First-principles data

Compound	Symmetry	Case	Theory	Result	measured
tetragonal Ba2Ga	#139	-	HSE06 hybrid DFT	computed band gap 0.00 eV	-
tetragonal YSi2	-	+3% biaxial strain in the (110) plane	r2SCAN meta-GGA	volume 20.0 Å³/atom	unstrained YSi2 (P6/mmm): volume = 17.71 Å³/atom (diffraction)
InSe	R-3m	-	HSE06+D3	lowest optical phonon at the zone centre (negative if imaginary) 40.80 cm⁻¹	-
CaNiAg4	P-6m2	-	r2SCAN meta-GGA	density of states within about 0.2 eV of the Fermi level 0.380 states/eV per atom; Drude plasma energy (mean over directions) 5.076 eV; Drude plasma energy (in the basal plane) 4.838 eV; Drude plasma energy (along c) 5.520 eV; resistivity times mean free path, ρλ (mean over directions) 14.10 10⁻¹⁶ Ω m²; resistivity times mean free path, ρλ (in the basal plane) 15.56 10⁻¹⁶ Ω m²	-
tetragonal BaPt2Cu4	#139	-	HSE06 hybrid DFT	energy of formation -0.24 eV/atom	-
Rb2Ra2SO2	C2/m	-	vdW-DF2	energy of formation -1.95 eV/atom	-
rhombohedral Rb4ZnP2	#166	-	HISS	lowest optical phonon at the zone centre (negative if imaginary) 39.65 cm⁻¹	-
rhombohedral CdGa4P4S	#160	-	DFT (PBEsol)	lowest optical phonon at the zone centre (negative if imaginary) 42.69 cm⁻¹; mean electronic relative permittivity 9.841; long-wavelength refractive index (mean over directions) 3.137	-
Y2Sc3In2N7	R3m	-3% biaxial strain in the (0001) plane	HSE06 hybrid DFT	lattice constant a 3.203 Å; lattice constant c 56.59 Å; density 6.344 g/cm³; mean distance to the nearest neighbour 2.272 Å; shortest distance from Sc to its first shell of neighbours 2.230 Å; longest distance from Sc to its first shell of neighbours 2.259 Å	-
orthorhombic BaSnZnSb2	#36	-	vdW-DF3-opt2	density of states within about 0.2 eV of the Fermi level 0.129 states/eV per atom	-
orthorhombic CdZn3O4	#38	-	r2SCAN meta-GGA	energy of formation -1.46 eV/atom	-
tetragonal TiCd2Sn	#123	on the lattice of TiAu2Sn	HSE06 hybrid DFT	density of states within about 0.2 eV of the Fermi level 0.271 states/eV per atom; mean Fermi velocity 6.963 10⁵ m/s	-